Simulation summary

Task: estimate the PBE result for a neutral Ge-on-Mn antisite in MgMnGe (P4/nmm) (24-atom cell).
Answer: mean outward relaxation of the nearest neighbours around the defect 0.050 Å and largest displacement of a host atom 0.218 Å

Task: estimate the PBEsol result for the Bi3SbSe2Te4(010) surface (Cm) (t_film = 8.6 Å).
Answer: E_vac − E_VBM 4.72 eV

Q: What does r2SCAN give for Al5GaP2As4 (Cm) (remark: doubtful)?
A: The conduction-band effective mass is 0.32 m₀.

Task: estimate the LDA result for the (110) surface of B2 CoAl (Pm-3m) (10.0 Å film) (remark: doubtful: it includes the strain energy of another functional's geometry).
Answer: γ_surf 2.54 J/m2

Q: What does PBE+D3(BJ) give for a neutral Se_Mo center in NbMoSe2S2 (P3m1) (24-atom simulation cell, with respect to the elemental phases)?
A: The defect formation energy is 5.01 eV.

Q: What does PET-OMat-S (machine-learned potential) give for Al7P3Sb3As (P1)?
A: The isotropic shear modulus μ (Hill approximation) is 36.92 GPa, the E_VRH is 92.93 GPa, the maximum zone-centre vibrational frequency of the computational cell is 403.7 cm^-1 and the enthalpy of mixing ΔH_mix from the C2 end members Al7P3As4 and Al7P3Sb4 is 4.558 meV per atom.

Task: estimate the PBEsol result for Ni2In3 (P-3m1).
Answer: atomic volume 17.3 Å³/atom
As measured, it has a volume of 17.65 Å³/atom (diffraction).

Q: What does HSEsol give for a S_Se center in SnGe2SeTe2 (P3m1) (substitution level 1/4)?
A: The calculated widest DOS gap near the Fermi level E_F is 0.438 eV and the calculated HOMO-LUMO gap is 0.438 eV.

Task: estimate the r2SCAN result for a neutral S-on-Se antisite in Zn2SSe (P-4m2) (32-atom cell).
Answer: mean outward relaxation of the nearest neighbours around the defect -0.088 Å and largest displacement of a host atom 0.088 Å

Task: estimate the r2SCAN result for CoBr2Cl (Cmcm) (remark: doubtful: it includes the strain energy of another functional's geometry).
Answer: enthalpy of mixing ΔH_mix from the P63/mcm end members CoCl3 and CoBr3 0.330 meV per atom

Task: estimate the SevenNet-l3i5 (machine-learned potential) result for In2Al3P2As3 (R3m) (remark: without LO-TO splitting).
Answer: highest Γ-point phonon frequency 420 cm^-1

Q: What does PBE+D3(BJ) give for HfPtSe3Te (Pm)?
A: The mean layer spacing is 6.075 Å.

Q: What does SevenNet-l3i5 (machine-learned potential) give for the ScAlN2(110) surface (P4/mmm) (t_film = 8.6 Å)?
A: The γ_surf is 0.81 J/m2.

Task: estimate the PBEsol result for a (010) surface slab of ScIn2AlN4 (film thickness ~8 Å, plane indexed on the ordered lattice).
Answer: E_vac − E_VBM 4.92 eV

Q: What does PBE give for the Ru2PtNi(010) surface (Cm) (t_film = 6.6 Å)?
A: The DOS within ~0.2 eV of E_F is 1.666 states/eV per atom.

Q: What does HSE06 give for the Al2PAs(11-20) surface (R3m) (t_film = 11.8 Å)?
A: The calculated band gap is 1.75 eV.

Q: What does PBEsol give for a Mo_Ti center (site 1 of 2) in HfZrTi2N4 (I-4m2) (substitution level 1/8)?
A: The substitution energy is 2.92 eV.

Q: What does PET-OMat-S (machine-learned potential) give for CoAl3 (R-3m)?
A: The isotropic shear modulus μ (Hill approximation) is 51.10 GPa, the E_VRH is 131.6 GPa, the C11 is 167.4 GPa, the C12 is 76.18 GPa, the C13 is 60.98 GPa and the C33 is 198.9 GPa.

Q: What does RPBE give for the (10-10) surface of wurtzite GaN (P63mc) (11.0 Å film) (remark: doubtful: it includes the strain energy of another functional's geometry)?
A: The γ_surf is 1.65 J/m2.

Q: What does PBEsol give for the Co2Cu3(001) surface (Immm) (t_film = 12.6 Å)?
A: The electron work function is 4.49 eV.

Q: What does PET-OMAD-S+D3(BJ) (machine-learned potential) give for the (0001) surface of ilmenite-type MgSnO3 (R-3) (4.7 Å film)?
A: The γ_surf is 1.30 J/m2.

Q: What does PBE+D3(BJ) give for a neutral v_S center (site 1 of 3) in TiSnS3Se (P3m1) (simulation box of 24 atoms)?
A: The mean outward relaxation of the nearest neighbours around the defect is 0.285 Å and the largest displacement of a host atom is 0.290 Å.

Task: estimate the RPBE result for the (10-10) surface of CoCu (P-3m1) (4.4 Å film) (remark: doubtful: it includes the strain energy of another functional's geometry).
Answer: γ_surf 1.92 J/m2

Task: estimate the r2SCAN result for ZnCr2S4 (I41/amd).
Answer: largest atomic spin magnetic moment 2.770 μ_B

Q: What does PET-OMat-S+D3(BJ) (machine-learned potential) give for CaPb3I8 (P-3m1)?
A: The formation energy is -1.20 eV atom⁻¹.

Task: estimate the LDA+U result for In2TaVO8 (Amm2) (remark: doubtful).
Answer: conduction-band effective mass 1.85 m₀

Q: What does PBE give for FeCoB (Fmmm)?
A: The DOS within ~0.2 eV of E_F is 0.769 states/eV per atom, the spin polarisation near the Fermi level is -24.25 % and the largest atomic spin magnetic moment is 1.930 μ_B.

Task: estimate the PBEsol result for the Mo3CrN4(11-20) surface (P-6m2) (t_film = 7.0 Å) (remark: doubtful: it includes the strain energy of another functional's geometry).
Answer: γ_surf 2.73 J/m2

Q: What does PBE+D3(BJ) give for InGa3Te2Se2 (P3m1)?
A: The lattice parameter a is 3.995 Å and the length of lattice vector c is 16.30 Å.

Q: What does revPBE give for a neutral H_i center in rocksalt ZrN (Fm-3m) (simulation box of 32 atoms)?
A: The DOS within ~0.4 eV of E_F is 0.316 states/eV per atom.

Q: What does PW91 give for the (110) surface of Heusler MnRh2Ge (Fm-3m) (6.4 Å film)?
A: The magnetic moment per atom is 1.07 μB/atom.

Q: What does PET-OMat-S (machine-learned potential) give for the GeSc2Se2Te2(100) surface (Imm2) (t_film = 8.4 Å)?
A: The γ_surf is 0.18 J/m2.